Simulation summary

r2SCAN+rVV10 run on 3R-Se₂W (#160) finished: volume = 20.7 Å3/atom [experiment: Se2W (P63/mmc): volume = 20.15 Å³/atom (diffraction)]
optPBE-vdW run on Zr2ZnGe (P4/mmm) finished: volume = 19.0 Å3/atom
r2SCAN+D4 run on BrCl₂In (#1) finished: volume = 28.6 Å3/atom
MACE-MPA-0 (machine-learned potential) run on InAl2PAs2 (Imm2), at 1 GPa finished: volume = 23.9 Å3/atom
DFT-HSE06 run on Ag₂Al (#11) finished: volume = 16.9 Å3/atom
DFT-HSE06 run on GaInK₂O₄ (#10) finished: volume = 13.3 Å3/atom
DFT-PBEsol run on wurtzite SeZn, P = 4 GPa finished: volume = 21.2 Å3/atom [experiment: SeZn (P63mc) at ambient pressure: volume = 22.39 Å³/atom (diffraction)]
SCAN+rVV10 run on BiFS (#62) finished: volume = 18.6 Å3/atom